Calculations on sulfur (S) (P3$_{1}$21) with DFT-PBE (remark: doubtful: it relaxed to a cell whose proportions differ from the given one's by over 8%; without LO-TO splitting) yield a highest Γ-point phonon frequency of 486 1/cm. When S (orthorhombic S8, Fddd) is measured, the highest zone-centre phonon is 470 cm⁻¹ (powder, Raman).
With PBE+D3(BJ), we obtain for AlSbTe$_{3}$ (R3m) a cell volume per atom of 28.7 Å^3/atom.
Calculations on ordered NiGe$_{0.5}$Si$_{0.5}$ (Pmn2$_{1}$) ([100] axis strained uniaxially by +2%) with revPBE yield a density of states within about 0.2 eV of the Fermi energy of 0.278 states/eV per atom.
With DFT-PBE, we obtain for ZrCoO$_{3}$ (R3c) (fixed MnZrO$_{3}$ cell) a maximum site-projected spin moment of 2.445 μB.
With DFT-PBE, we obtain for ordered PtGe$_{0.5}$Si$_{0.5}$ (P4/mmm) a formation enthalpy of -0.15 eV/atom.
Calculations on ordered In$_{0.5}$Ga$_{0.5}$Se$_{0.5}$Te$_{0.5}$ (P4$_{2}$/mcm) with PW91 (remark: doubtful: it includes the strain energy of another functional's geometry) yield a formation enthalpy of -0.42 eV/atom.
Calculations on SnSi3O8 (Cmmm) (Cmm2 order) with DFT-PBEsol yield a lattice parameter along the a axis of 6.222 Å, a lattice constant b of 6.040 Å, a unit cell dimension c of 5.673 Å, a mass per unit volume of 5.156 g cm⁻³ and a mean NN distance of 1.809 Å.
With MACE-MPA-0 (machine-learned potential), we obtain for chromium nitride (CrN) (P$\bar{6}$m2) (fixed WN cell) a frequency of the lowest Γ-point optical mode (negative values denote imaginary frequencies) of -231.1 1/cm.
Calculations on TaWV$_{2}$ (Fm$\bar{3}$m) with vdW-DF yield a single-crystal elastic constant C44 of 40.84 GPa, a Poisson's ratio from the Hill-averaged bulk and shear moduli of 0.390, a longitudinal sound speed in the polycrystalline material of 4.740 km/s, an aggregate shear-wave velocity V$_{S}$ of 2.012 km/s and a Debye characteristic temperature from elastic data of 270.4 K.
With DFT-PBEsol, we obtain for perovskite mercury titanate (R$\bar{3}$c) ([1$\bar{1}$00] axis strained uniaxially by +2%) an elastic strain energy of 2.998 meV/atom and a stress along the uniaxial loading direction (positive for tension) of 4.345 GPa.
With DFT-PBE, we obtain for SnZrPb$_{2}$O$_{6}$ (Pmm2) ((001)-plane biaxial strain: -1%) a calculated VBM–CBM gap of 2.26 eV.
With PBE0@PBE, we obtain for Bi$_{2}$Hg$_{3}$S$_{2}$Cl$_{8}$ (C2/m) ((001)-plane biaxial strain: -3%) a calculated minimum direct energy gap of 5.028 eV. In the lab, unstrained Bi2Hg3S2Cl8 (C2/m) shows a band gap of 3.26 eV (optical measurement).